DFT results

DFT-HSE06 run on BaTaF7 in P2_1/c, no. 14 finished: calculated electronic band gap = 6.78 eV
r2SCAN+rVV10 run on InGa2UCl8 in P2/m finished: calculated electronic band gap = 0.97 eV
DFT-HSE06 run on Na4PaHf3S8 in R-3m, no. 166 finished: calculated electronic band gap = 0.00 eV
DFT-HSE06 run on Ag2CrF7 in C2/c finished: calculated electronic band gap = 0.66 eV
DFT-HSE06 run on RbTl2VSe4 in I-42m finished: calculated electronic band gap = 2.26 eV
DFT-r2SCAN run on Ca5Ga2 in Ibam, no. 72 finished: calculated electronic band gap = 0.00 eV
DFT-HSE06 run on C14H18N4O4 in P2_1/c, no. 14 finished: calculated electronic band gap = 4.88 eV
DFT-HSE06 run on VRe2O9 in Cmc2_1, no. 36 finished: calculated electronic band gap = 3.27 eV
DFT-HSE06 run on CNGS (Ca3Ga3NbSi2O14) finished: calculated electronic band gap = 5.34 eV
DFT-HSE06 run on Pb6WO6(BO3)2 in Cmcm, no. 63 finished: calculated electronic band gap = 3.20 eV
DFT-HSE06 run on C10H21Cl2N3OPt in P-1 finished: calculated electronic band gap = 4.97 eV
DFT-r2SCAN run on Eu(HF2)2 in Fddd, no. 70 finished: calculated electronic band gap = 0.79 eV
DFT-HSE06 run on RbUBr5 in C2/c finished: calculated electronic band gap = 3.20 eV
DFT-HSE06 run on Cs2LiScBi2 in Ibam finished: calculated electronic band gap = 1.44 eV
DFT-r2SCAN run on Sc3Cu8Ga in R3m, no. 160 finished: calculated electronic band gap = 0.00 eV
DFT-HSE06 run on Cs3LiNp3S8 in R-3m finished: calculated electronic band gap = 2.33 eV
DFT-HSE06 run on SrNiCoF6 in P-31c, no. 163 finished: calculated electronic band gap = 5.20 eV
r2SCAN+rVV10 run on AuSnTe4 in P2/m, no. 10 finished: calculated electronic band gap = 0.00 eV
DFT-HSE06 run on Co7O2(AsO6)(AsO4) in Imma, no. 74 finished: calculated electronic band gap = 2.94 eV
DFT-HSE06 run on HgAs2 in C2/m, no. 12 finished: calculated electronic band gap = 0.00 eV
DFT-HSE06 run on 1T-CrTe2 in P-3m1, no. 164 finished: calculated electronic band gap = 0.00 eV
DFT-HSE06 run on EuMn2P2 in P-3m1, no. 164 finished: calculated electronic band gap = 0.10 eV; vs measured: band gap = 0.68 eV (trigonal CaAl2Si2-type, single crystal, 300 K, FTIR transmission)
DFT-HSE06 run on Ba4PbTi3O12 in Im-3m, no. 229 finished: calculated electronic band gap = 2.93 eV
DFT-HSE06 run on LaGeTe3 in P2_1/c, no. 14 finished: calculated electronic band gap = 1.41 eV